formula  symmetry  case  measured  theory  remark  result
tetragonal Mn-Ni compound Mn2Ni  P4/nmm  -  -  DFT (PBEsol)  -  formation energy 0.0 eV/atom
trigonal In4SeS  P3m1  -  -  DFT-LDA  doubtful: it includes the strain energy of another functional's geometry  formation energy -0.3 eV/atom
trigonal In6Ga2Se5S3  P3m1  [1-100] axis strained uniaxially by +3%  -  PBE+D3(BJ)  -  volume 27 Å³/atom
trigonal PbCd5Se6 (lead cadmium selenide)  P3m1  -  -  DFT (PBE)  -  lattice constant a 4.410 Å; lattice constant c 22.38 Å; density 5.475 g/cm³; mean distance to the nearest neighbour 2.707 Å; shortest distance from Pb to its first shell of neighbours 2.910 Å; longest distance from Pb to its first shell of neighbours 3.130 Å
Ti3MoSi2C6  C2  +1% biaxial strain in the (001) plane  -  SevenNet-0 (machine-learned potential)  -  energy relative to the unstrained cell 1.242 meV/atom; mean in-plane stress, positive in tension 1.649 GPa
MnPtNi6  Fm-3m  +2.4% biaxial strain in the (111) plane  -  DFT (PBEsol)  -  net magnetic moment 1.0 μB/atom
trigonal Cd2MgSe3 (cadmium magnesium selenide)  P3m1  [1-100] axis strained uniaxially by +1.5%  -  DFT (PBEsol)  -  mean electron effective mass 0.09 m_e
GaBCO  -  free-standing 2D crystal  -  DFT (PBE)  -  hole mass (harmonic mean over directions) 0.400 m_e
hexagonal gallium nitride  -  -  shear modulus = 121 GPa (wurtzite, single crystal, indentation), Young's modulus = 320 GPa, C11 = 377 GPa (wurtzite, single crystal, 300 K, ultrasound resonance), C12 = 145 GPa (298 K), C13 = 106 GPa (single crystal, 300 K), C33 = 398 GPa (wurtzite)  PET-OMat-S+D3(BJ) (machine-learned potential)  -  shear modulus (Hill average) 115.5 GPa; Young's modulus (Hill average) 283.8 GPa; elastic constant C11 340.0 GPa; elastic constant C12 106.8 GPa; elastic constant C13 74.11 GPa; elastic constant C33 377.5 GPa
H4NF Ih  -  under biaxial strain of +1% in the (0001) plane  unstrained H4NF (P63mc): volume = 10.17 Å³/atom (diffraction)  PET-OMat-S (machine-learned potential)  -  volume 10 Å³/atom
MgGeN2  R-3m  -0.8% uniaxial strain along [0001]  MgGeN2 (Pna21): band gap = 4.28 eV (film, optical transmittance)  PBE+D2  -  theoretical smallest direct gap 2.730 eV
trigonal Pb3SeTe2  P-3m1  external pressure of 1 GPa  -  HSE06 hybrid DFT  -  theoretical band gap 1.0 eV